triclinic Cs3K2O11Os2 [No. 1]; r2SCAN; V/N: 20.5 Å^3/atom
hexagonal FeMoP [No. 189]; PBE; V/N: 12.2 Å^3/atom
rhombohedral uranium nitride chloride [No. 166]; r2SCAN+rVV10; V/N: 19.9 Å^3/atom [observed: UNCl (P4/nmm): volume = 17.97 Å³/atom (diffraction)]
orthorhombic Li5Sn [No. 63]; PBE; V/N: 17.8 Å^3/atom
orthorhombic C4OsSc3 [No. 71]; r2SCAN; V/N: 11.5 Å^3/atom [observed: volume = 11.51 Å³/atom (293 K, diffraction)]
Na3Ni2SbO6 [Fddd]; r2SCAN; V/N: 10.6 Å^3/atom
monoclinic O12Ru3SnSr4 [No. 14]; r2SCAN; V/N: 12.4 Å^3/atom
monoclinic manganese(II) iodate [No. 4]; r2SCAN; V/N: 15.4 Å^3/atom
orthorhombic AsAuCs2 [No. 63]; r2SCAN+rVV10; V/N: 35.4 Å^3/atom
Hg3(AsO4)I [Pc]; r2SCAN; V/N: 18.1 Å^3/atom
rhombohedral cobalt chloride [No. 166]; PBE; V/N: 24.3 Å^3/atom [observed: volume = 21.09 Å³/atom (diffraction)]
monoclinic NaSbSe2 [No. 15]; r2SCAN; V/N: 27.4 Å^3/atom